First-principles data

Crystal  Symmetry  System  Functional  Remark  Result  expt.
cubic perovskite magnesium metatitanate  -  -  GGA-PBEsol  -  V/N 11.0 Å3/atom  MgTiO3 (R-3): volume = 10.25 Å³/atom (diffraction)
InGa2As3  I-4m2  -  GGA-PBEsol  without LO-TO splitting  highest Γ-point phonon frequency 250 cm-1  -
BiSb3Se2Te4  -  two-dimensional (2D) nanosheet, -0.5% in-plane biaxial strain  HSE06@PBE  -  ionisation energy 5.24 eV  -
LiFeP  P4/nmm, no. 129  +3% axial strain along [001] at fixed cross-section  PET-MAD-S 1.6 (machine-learned potential)  -  lowest zone-center optical phonon frequency (negative if imaginary) 238.0 cm-1  -
SrPbZr2O6  Pmm2, no. 25  (010) in-plane biaxial strain of -0.8%  GGA-PBEsol  doubtful  harmonic mean of the directional hole effective masses 1.879 m₀  -
Ga3NPAs  Cm, no. 8  -  MACE-MPA-0 (machine-learned potential)  -  Debye temperature Θ_D from the average sound velocity 333.8 K  -
cubic SrTiO3  Pm-3m  +1% uniaxial strain along [001]  vdW-DF  -  m_e* 0.61 m₀  SrTiO3 (Pm-3m): electron mass = 1.8 mₑ (roughly, a density-of-states mass, at light doping, below 9 K, from the electronic specific heat, on Nb-doped single crystals)
defect chalcopyrite cadmium gallium sulfide  -  -1.5% [100] uniaxial strain  PET-MAD-S 1.6 (machine-learned potential)  -  V/N 22.7 Å3/atom  unstrained CdGa2S4 (I-4): volume = 22.37 Å³/atom (diffraction)
SnZr2N4  Imma, no. 74  -  GGA-PBE  -  harmonic mean of the directional hole effective masses 0.562 m₀  -
WRuO4  P-421m  +3% biaxial strain in the (001) plane, other dimensions held  GGA-PBEsol  -  average in-plane stress (tensile positive) 17.09 GPa  -
SbNbS4  I-4, no. 82  -  PBE+D3(BJ)  -  harmonic mean of the directional hole effective masses 0.495 m₀  -
TiMn3O6  R3, no. 146  -  PET-OMat-S (machine-learned potential)  -  V/N 11.0 Å3/atom  -
W3S4Se2  -  two-dimensional (2D) nanosheet  HSE06@PBE  -  theoretical smallest direct gap 2.400 eV  -
Rb2BaMgP2O8  P-3m1, no. 164  -  HSE06@PBE  -  theoretical bandgap energy 7.12 eV  -
PbZnS2  P3m1, no. 156  -  HSE06@PBE  -  theoretical bandgap energy 1.51 eV  -
chalcopyrite CuBS2  -  (001) in-plane biaxial strain of +1.2%  PET-OMAD-S (machine-learned potential)  -  elastic strain energy 2.080 meV per atom; average in-plane stress (tensile positive) 1.979 GPa  -